Computed values

- BiTlNaRb, slab model of the (11-20) surface, slab thickness of about 11 Å, indexed in the ordered cell, Na atoms nearest the surface replaced with In: TM electron affinity 3.1 eV
- Ge2SeTe in Cm, (010) surface, 4.0 Å film: PBEsol electron affinity 4.1 eV
- Sb6S2Te7 in C2/m, (110) surface, 8.2 Å film: r2SCAN electron affinity 4.4 eV
- Sb2OS2 (antimony oxysulfide) in #36, (110)-oriented surface, 14.8 Å slab: HSEsol electron affinity 3.9 eV
- N2S3Cl2 (thiodithiazyl dichloride) in #4, freestanding sheet, 3L: HSE03 (remark: doubtful) electron affinity 4.1 eV
- LiInI4O12 in P-1, sheet, 2 layers: optB88-vdW electron affinity 3.9 eV
- scheelite-type calcium molybdate in #88, (101)-oriented surface, 14.2 Å slab: PBEsol electron affinity 2.7 eV
- SiTe (silicon monotelluride) in #36, freestanding sheet, 2L: SCAN+rVV10 electron affinity 3.9 eV
- Ag2GeS2Te in #44, (100)-oriented surface, 4.1 Å slab: HISS electron affinity 3.5 eV
- LiCdBO3 (lithium cadmium borate) in #2, (001)-oriented surface, 11.0 Å slab: r2SCAN electron affinity 3.0 eV
- Hg2SiTe4 in #121, (101)-oriented surface, 5.6 Å slab: TM electron affinity 3.7 eV
- BiInO3 (bismuth indate) in #33, (010)-oriented surface, 5.6 Å slab: r2SCAN+D3(BJ) electron affinity 2.4 eV
- Al3GaAs2Sb2 in #156, (11-20)-oriented surface, 4.2 Å slab: MS1 electron affinity 3.7 eV
- K4CsH5 in #12, (110)-oriented surface, 11.5 Å slab: r2SCAN+SOC electron affinity 0.7 eV
- ZnMg3O4 in #44, (100)-oriented surface, 5.2 Å slab: r2SCAN electron affinity 2.5 eV
- GeSe (germanium monoselenide) in #166, freestanding sheet, 3L: LDA (remark: doubtful) electron affinity 3.6 eV [measured: GeSe (Pnma): electron affinity 4.27 eV (ionisation energy less the band gap)]
- PdBaO3 in #12, (100)-oriented surface, 9.7 Å slab: r2SCAN+SOC electron affinity 2.2 eV
- VTaO5 in #85, (100)-oriented surface, 10.2 Å slab: r2SCAN (remark: doubtful: the cell's symmetry or starting geometry may have kept it from a lower structure) electron affinity 5.8 eV
- MnCaCl6 in #5, freestanding sheet, 2L: r2SCAN+rVV10 electron affinity 6.5 eV
- GaLiK2As2 in #64, (110)-oriented surface, 4.8 Å slab: HISS electron affinity 1.7 eV
- ZrTl4Te4 in #12, (110)-oriented surface, 8.1 Å slab: HSE06 electron affinity 3.3 eV
- NpSeO5, point defect N_O (site 3 of 3) in a sheet, 10% N doping: HSE06 (remark: doubtful) electron affinity 5.0 eV
- CdPb4Te5, slab model of the (100) surface, ~8 Å thick ({322} of the parent cubic lattice), outermost Te replaced by S: vdW-DF3-opt1 electron affinity 4.3 eV
- Zn3Be2SSe4 in #8, (010)-oriented surface, 3.8 Å slab: HSE06 electron affinity 2.7 eV
- MgZn5O6 in C2/m, (100) surface, 6.4 Å film: HISS electron affinity 2.8 eV
- Zn2HgMgTe4 in #156, (11-20)-oriented surface, 11.0 Å slab: SCAN+rVV10 electron affinity 3.8 eV
- Ba4PBiO in I4mm, (100) surface, 10.2 Å film: LDA electron affinity 0.7 eV
- Cd2MgS2Te in #156, (11-20)-oriented surface, 10.6 Å slab: HSE06 electron affinity 3.7 eV
- PbLi2Na2Sb2 in #166, (10-11)-oriented surface, 8.4 Å slab: MS2 electron affinity 3.3 eV
- Sb6SeTe8, freestanding sheet: vdW-DF3-opt2 electron affinity 4.6 eV
- PbMgSe2 in #160, (11-20)-oriented surface, 12.0 Å slab: sX-LDA electron affinity 3.3 eV
- InGaSb2 in I-42d, (110) surface, 6.7 Å film: HSE03 electron affinity 4.3 eV